First-principles data

## Hf1 S6 Ti1 Zr1 (space group Cm, No. 8)
rev-vdW-DF2 results
remark: doubtful: it includes the strain energy of another functional's geometry
formation energy: -1.62 eV/atom

## Ag1 S4 Sn2 Y1 (space group P2/m, No. 10)
DFT-r2SCAN results
Hill shear modulus: 27.17 GPa
modulus of elasticity (Hill average): 71.74 GPa
ν_VRH: 0.320
longitudinal acoustic velocity (polycrystalline average): 4.512 km/s
transverse acoustic velocity vT in polycrystalline form: 2.320 km/s
elastic Debye temperature θD: 271.5 K

## ordered Sn0.1Ge0.3Si0.6 (space group Cm, No. 8), neutral silicon vacancy (site 5 of 6), 30-atom supercell
DFT-PBEsol results
remark: doubtful
total spin magnetic moment of the cell: 0.204 μB
largest atomic spin magnetic moment: 0.030 μB

## (100) Cd1 Na2 Se4 Si1 surface (space group I-42m, No. 121), slab thickness = 11.2 Å
DFT-HSE06 results
E_vac − E_VBM: 6.47 eV

## Ge2 Ni2 Rh1 Sc3 Si1 (space group Amm2, No. 38)
DFT-r2SCAN results
mean Si–neighbor distance (9 nearest neighbors): 2.539 Å

## S2 Zr1 (space group R-3m, No. 166), 2D form, 5-layer slab
optB86b-vdW results
E_vac − E_CBM: 5.62 eV

## Co8 Fe3 Ni2 (space group C2/m, No. 12)
DFT-PBEsol results
spin polarization around the Fermi energy: -45.22 %
largest atomic spin magnetic moment: 2.539 μB

## ordered PbSe0.75Te0.25 (space group Imm2, No. 44)
rMS-RPBEl results
computed direct gap Eg,dir: 0.168 eV

## Cu8In (space group I4/mmm)
HISS results
density of electronic states g(E) within roughly 0.2 eV on either side of the Fermi level: 0.224 states/eV per atom

## YMo6Se8 (space group R-3), Br substituting for Se (next to 3 Mo and 1 Y), 1 in 16
HISS results
density of electronic states g(E) within roughly 0.4 eV on either side of the Fermi level: 0.233 states/eV per atom

## cubic BaZrO3
OFR2 results
computed widest DOS gap near the Fermi level EF: 3.274 eV
computed highest occupied to lowest unoccupied eigenvalue gap: 3.274 eV
experimental value: band gap 5.0 eV (perovskite, powder, optical spectroscopy)

## (11-20) Ag2 Sr1 Te2 surface (space group P-3m1, No. 164), slab thickness = 6.9 Å
DFT-PBEsol results
E_vac − E_CBM: 3.02 eV

## (11-20) Bi1 Mg3 Y4 surface (space group R-3m, No. 166), slab thickness = 8.0 Å
HSE12s results
vacuum work function: 3.63 eV

## C2 Ti3 V1 (space group P63/mmc, No. 194), manganese substituting for vanadium, 1 out of 8
DFT-r2SCAN results
remark: doubtful: the cells may differ in a second way, such as a distortion that only some of them made, so their differences needn't come from the stated change
density of electronic states g(E) within roughly 0.4 eV on either side of the Fermi level: 0.529 states/eV per atom

## Ca4AuAgN2 (space group Amm2), (010) surface, 5.3 Å film
DFT-PBEsol results
vacuum work function: 3.09 eV

## Mo2 Ta1 (space group Fd-3m, No. 227)
DFT-HSE06 results
computed band gap Eg: 0.00 eV